Sr4Sb2N [I4/mmm], (100) surface, 10.0 Å film by HSE => D(E) averaged from about 0.2 eV below to about 0.2 eV above E<sub>F</sub> 0.959 states/eV per atom
(010) Ga<sub>3</sub>N<sub>2</sub>P surface [Cmc2<sub>1</sub>], 8.8 Å film by HSE => calculated minimum direct band gap 2.588 eV
IrPdGe2 [Pmn21] by SevenNet-l3i5 (machine-learned potential) => lowest optical phonon frequency at Γ (imaginary shown as negative) 61.70 cm⁻¹
V<sub>3</sub>Ga<sub>2</sub>N [P4<sub>1</sub>32], phosphorus dopant on a nitrogen site (P<sub>N</sub>), 1 in 4 by GGA-PBEsol => energy of substitution 1.63 eV
Sr<sub>2</sub>PdGe<sub>2</sub> [C2/m] by LDA => D(E) averaged from about 0.2 eV below to about 0.2 eV above E<sub>F</sub> 0.535 states/eV per atom
Ba<sub>3</sub>Pd<sub>7</sub>Ag<sub>2</sub> [C2/m] by r2SCAN+SOC => D(E) averaged from about 0.4 eV below to about 0.4 eV above E<sub>F</sub> 0.267 states/eV per atom
GeIn2Te4 [C2/m] by LDA => D(E) averaged from about 0.4 eV below to about 0.4 eV above E<sub>F</sub> 0.332 states/eV per atom
(100) Pt<sub>2</sub>Au<sub>2</sub>Cu<sub>3</sub> surface [P-1], 8.1 Å film by LDA (remark: doubtful: it includes the strain energy of another functional's geometry) => surface energy γ 1.88 J m-2
(100) Mg<sub>2</sub>CdS<sub>2</sub>Se surface [Cmc2<sub>1</sub>], 18.5 Å film by optB86b-vdW (remark: doubtful: it includes the strain energy of another functional's geometry) => surface energy γ 0.69 J m-2
(11-20) K<sub>4</sub>CdBi<sub>2</sub> surface [R-3m], 12.2 Å film by HSE => mean NN distance 3.197 angstrom, z<sub>max</sub> − z<sub>min</sub> of the slab's atomic positions 9.168 angstrom, closest atom–atom distance 2.739 angstrom
Sc<sub>2</sub>Ir<sub>6</sub>B [Fm-3m], yttrium dopant on a scandium site (Y<sub>Sc</sub>), 1 in 8 by HSE (remark: doubtful) => D(E) averaged from about 0.4 eV below to about 0.4 eV above E<sub>F</sub> 0.309 states/eV per atom
stannite-type Cu2HgSnTe4, Ni-on-Sn substitution (Ni_{Sn}), 1/4 substitution by GGA-PBEsol (remark: doubtful: the moment doesn't fit the electron count, so bands are partly filled on this k-mesh) => total magnetization of the cell 0.501 Bohr magnetons, maximum site-projected spin moment 0.233 Bohr magnetons
TaW<sub>3</sub>S<sub>8</sub> [Imm2], chlorine dopant on a sulfur site (Cl<sub>S</sub>) (site 4 of 4), 1 in 16 by r2SCAN+D3(BJ)-ATM => D(E) averaged from about 0.4 eV below to about 0.4 eV above E<sub>F</sub> 0.156 states/eV per atom
LaCuGa3 [Fmm2] by HSE => mean atomic volume 19.3 Å^3/atom [expt.: LaCuGa3 (I4mm): volume 19.17 Å³/atom (293 K, diffraction)]
(11-20) AgCu<sub>2</sub> surface [P-3m1], 6.7 Å film by SG4 => calculated electronic band gap 0.00 eV
Ti3In2 [R-3m], (10-11) surface, 7.8 Å film by r²SCAN => calculated electronic band gap 0.00 eV
Mg<sub>2</sub>HgSe<sub>3</sub> [Cc] by HSE => theoretical density 4.933 g/cm^3, mean NN distance 2.588 angstrom, lattice parameter along the a axis 7.368 angstrom, lattice parameter b 12.76 angstrom, unit-cell parameter c 7.392 angstrom, lattice parameter β (conventional cell) 109.6 deg
Ta<sub>4</sub>NiP [P4/mcc] by r2SCAN+rVV10 => mean atomic volume 15.3 Å^3/atom
InSbS2Se [P21/m], sheet, 2 layers by HSE06+D3 => calculated electronic band gap 2.10 eV
HfCoNi<sub>4</sub> [F-43m], copper dopant on a nickel site (Cu<sub>Ni</sub>), 1 in 16 by r²SCAN => energy of substitution 0.29 eV
chalcopyrite copper aluminum disulfide [I-42d], platinum dopant on an aluminum site (Pt<sub>Al</sub>), 1 in 8 by HSE (remark: doubtful) => total magnetization of the cell 1 Bohr magnetons
Cu<sub>5</sub>In [Cmmm] by LDA => D(E) averaged from about 0.4 eV below to about 0.4 eV above E<sub>F</sub> 0.298 states/eV per atom
(10-10) AcOH surface [R-3m], 3.6 Å film by HSE => calculated electronic band gap 3.94 eV
La2ScIr4Sb3 [C222], Ag substituting for Ir (site 1 of 3), 1 in 12 by r2SCAN-L (remark: doubtful: it includes the strain energy of another functional's geometry) => energy of substitution 0.76 eV
(100) CaPdAlSi<sub>2</sub> surface [I-4m2], 8.1 Å film by GGA-PBEsol => surface energy γ 1.25 J m-2
HgBa2CuO4 [P4/mmm], Ag substituting for Cu, 1 in 4 by GGA-PBEsol => D(E) averaged from about 0.4 eV below to about 0.4 eV above E<sub>F</sub> 0.096 states/eV per atom
MgBe<sub>2</sub>Zn<sub>2</sub>S<sub>5</sub> [R3m], gallium dopant on a zinc site (Ga<sub>Zn</sub>) (site 2 of 2), 1 in 6 by r²SCAN => total magnetization of the cell 1 Bohr magnetons, maximum site-projected spin moment 0.255 Bohr magnetons
Ta<sub>4</sub>InC<sub>2</sub>As [P-6m2], phosphorus dopant on an arsenic site (P<sub>As</sub>), 1 in 4 by PET-OMAD-S (machine-learned potential) => energy of substitution -0.77 eV
Cu<sub>2</sub>ZnI<sub>4</sub> [P-42m], mercury dopant on a zinc site (Hg<sub>Zn</sub>), 1 in 4 by DSH => calculated maximum bandgap in the neighbourhood of the Fermi energy 3.210 eV, calculated electronic gap between occupied and empty levels 3.210 eV [expt.: Cu2ZnI4 (I-42m): band gap 3.1 eV (film, optical absorption)]
Hf<sub>3</sub>NbCN<sub>2</sub> [I4mm] by r²SCAN => lattice parameter along the a axis 4.511 angstrom, unit-cell parameter c 9.099 angstrom, theoretical density 11.99 g/cm^3, mean NN distance 2.209 angstrom, closest atom–atom distance 2.143 angstrom
Sc<sub>3</sub>NO<sub>3</sub> [P2<sub>1</sub>/m] by r2SCAN+D3(BJ)-ATM => formation energy per atom -3.35 eV/atom
RuNi<sub>2</sub>Cu<sub>3</sub> [Pm] by PET-OMat-S (machine-learned potential) => mean atomic volume 11.9 Å^3/atom